First-principles data

compound & space group & case & functional & remark & result & measured \\
\hline
Fe2O(AsO4) & I41md & - & r2SCAN & - & formation energy -1.48 eV/atom & - \\
Co5(PO4)3 & P1 & - & r2SCAN & - & largest atomic moment 2.47 μB; magnetisation 0.00 T; lead of parallel spins over the best other order -6 meV per magnetic atom & - \\
FeScO$_{3}$ & R3m & - & r2SCAN+U & - & calculated band gap 2.09 eV & - \\
Ti$_{2}$CBi & P6$_{3}$/mmc & - & r2SCAN & - & density 8.27 g/cm³; cohesive energy 5.43 eV/atom; states at Fermi level 0.75 per eV per atom & - \\
Re$_{3}$Te$_{2}$Cl$_{5}$ & I$\bar{4}$ & - & r2SCAN+rVV10 & - & density 6.33 g/cm³; energy above competing phases 45 meV/atom; cohesive energy 4.19 eV/atom & - \\
anti-CdCl2-type Cs2O & R-3m & - & r2SCAN+rVV10 & - & bulk modulus 15 GPa & - \\
CsAgFeTe2 & I-4m2 & - & r2SCAN+rVV10 & - & volume 31.1 Å³/atom & - \\
LuNiP & P63/mmc & - & r2SCAN & - & shear modulus 72 GPa; Young's modulus 183 GPa & - \\
Ba$_{2}$ScReO$_{6}$ & Fm$\bar{3}$m & - & PBE & - & density 7.22 g/cm³; energy above competing phases -37 meV/atom; cohesive energy 6.12 eV/atom; states at Fermi level 0.36 per eV per atom & - \\
Cr7V5O24 & P1 & - & r2SCAN+U & - & largest atomic moment 2.33 μB; magnetisation 0.63 T; lead of parallel spins over the best other order 6.4 meV per magnetic atom & - \\
DyB3O6 & P2_1/c, no. 14 & - & HSE06 & 4f levels left out & calculated band gap 6.57 eV & - \\
Ca$_{3}$MoN$_{4}$ & I$\bar{4}$2m & - & PBE & - & formation energy -0.94 eV/atom & - \\
Mg$_{2}$ZnSb$_{2}$ & P3m1 & - & r2SCAN+rVV10 & - & volume 24.4 Å³/atom & - \\
BaAg(CN)3 & P4/nmm & - & HSE06 & - & calculated least direct gap 3.65 eV & - \\
MgMn$_{2}$Ge$_{2}$ & I4/mmm & - & r2SCAN & - & largest atomic moment 3.54 μB; magnetisation 0.00 T; size of the spin polarisation at Fermi level 0.0 %; lead of parallel spins over the best other order -147 meV per magnetic atom & - \\
Fe$_{2}$WGe & Fm$\bar{3}$m & - & PBE & - & formation energy 0.06 eV/atom & - \\
SrIn2P2 & P63/mmc & - & GW (G₀W₀@r2SCAN) & - & calculated band gap 1.04 eV & - \\
K$_{2}$Ti$_{6}$O$_{12}$Se & C2/m & - & r2SCAN+rVV10 & - & magnetic moment 0.00 μB/atom & - \\
Sr3TaAs3O & R3m & - & PBE & - & volume 26.2 Å³/atom & Sr3TaAs3O (Pnma): volume 27.70 Å³/atom (293 K, diffraction) \\
Li$_{2}$EuSn & Fm$\bar{3}$m & - & r2SCAN & - & volume 21.8 Å³/atom & - \\
TlScSe$_{2}$ & P6$_{3}$/mmc & - & r2SCAN & - & volume 26.4 Å³/atom & - \\
NaLaO$_{2}$ & Pmmn & - & PBEsol & - & volume 15.9 Å³/atom & - \\
NaYMgSe$_{3}$ & R3m & - & HSE06 & - & calculated least direct gap 3.55 eV & - \\
Cs2S & Fm-3m & - & r2SCAN+rVV10 & - & density 3.76 g/cm³; energy above competing phases 15 meV/atom; cohesive energy 2.81 eV/atom & Cs2S (Pnma): density 4.15 g/cm³ (pycnometric), cohesive energy 191 kcal/mol (298 K) \\
RbFePdF$_{6}$ & F$\bar{4}$3m & - & r2SCAN+U & - & formation energy -2.35 eV/atom & - \\
Mn$_{7}$O$_{6}$Cl$_{2}$ & P2 & - & r2SCAN+U & - & volume 15.8 Å³/atom & - \\
CsH$_{4}$BO$_{4}$ & P4/n & - & PBE & - & formation energy -1.54 eV/atom & - \\
CuHgO$_{2}$ & I4$_{1}$/a & element: Cu & PBEsol+U+V (U and V by linear response) & - & band gap by PBEsol+U+V 0.93 eV & - \\
Eu(OH)$_{3}$ & P2$_{1}$/m & - & r2SCAN+rVV10 & - & volume 9.2 Å³/atom & - \\
EuCl$_{2}$ & Fm$\bar{3}$m & - & r2SCAN & - & volume 27.9 Å³/atom & - \\
MnGa$_{2}$O$_{4}$ & Fd$\bar{3}$m & - & HSE06 & - & narrowing of the HSE06 gap on aligning the spins 0.41 eV; HSE06 gap with parallel spins 2.79 eV & - \\
Ca$_{4}$Rh$_{5}$Pt$_{3}$ & R$\bar{3}$m & - & PBE & - & density 9.47 g/cm³; energy above competing phases -27 meV/atom; cohesive energy 5.04 eV/atom; states at Fermi level 0.65 per eV per atom & - \\